Calculations on a (010) slab of CaIrO4 [P2_1/c] (10.3 Å thick layer) with r²SCAN (remark: doubtful) yield a magnetic moment per atom of 0.32 μ_B/atom.
With r²SCAN, we obtain for the neutral Sc vacancy in LaScSe4Tl2 [P2/m] (pure-element reservoirs, 32-atom supercell) (remark: doubtful: the cell, or its vacuum, may be too small for this result) an E_f of 6.84 eV.
With MACE-MPA-0 (machine-learned potential), we obtain for a (11-20) slab of C2CuGaNb4 [P-6m2] (6.2 Å thick layer) a surface energy of 1.98 J/m2.
Calculations on neutral antisite Co on the Li sublattice in CoGeLiZr [F-43m] (32-atom supercell) with PBEsol yield a computed largest spacing between adjacent energy levels near the Fermi level of 0.529 eV and a computed highest occupied to lowest unoccupied eigenvalue gap of 0.529 eV.
When Mg0.25Zn0.75O (alloy, wurtzite, P63mc) is measured, the band gap is 3.8 eV (film, 300 K, optical absorption). With PBEsol0, we obtain for MgO4Zn3 [Cmcm] a computed largest spacing between adjacent energy levels near the Fermi level of 3.812 eV and a computed highest occupied to lowest unoccupied eigenvalue gap of 3.812 eV.
Calculations on neutral antisite Te on the S sublattice in CdSTe2Zn2 [P3m1] (24-atom supercell) with HSE12 yield a computed largest spacing between adjacent energy levels near the Fermi level of 2.111 eV and a computed highest occupied to lowest unoccupied eigenvalue gap of 2.111 eV.
With rVV10, we obtain for a two-dimensional (2D) nanosheet of Pt2Se8SnTi [Cm] (3L) (remark: doubtful: the reference from which the result counts may be unsound) an electron affinity (EA) of 5.19 eV.
With HISS, we obtain for a (11-20) film of Gd2O3 (about 7 Å thick, with La for the outermost Gd) an electron affinity (EA) of 0.81 eV.
Calculations on BiSbSe3 [Pmn2_1] with LDA yield a V/N of 26.7 A^3/atom.
Calculations on the neutral N vacancy (site 2 of 8) in Al4GaIn3N8 [Cm] (pure-element reservoirs, 32-atom supercell) with LDA (remark: doubtful: it includes the strain energy of another functional's geometry) yield an E_f of 4.26 eV.
With PBEsol+DMFT, we obtain for CrFe2GaC [P4/mmm] a largest screened d-shell local moment in the paramagnetic phase of 1.293 μ_B and a max. d-shell μ_inst of 2.349 μ_B.
With rev-vdW-DF2, we obtain for neutral antisite S on the W sublattice in S4SnW [P-3m1] (pure-element reservoirs, 48-atom supercell) (remark: doubtful: it includes the strain energy of another functional's geometry) an E_f of 5.31 eV.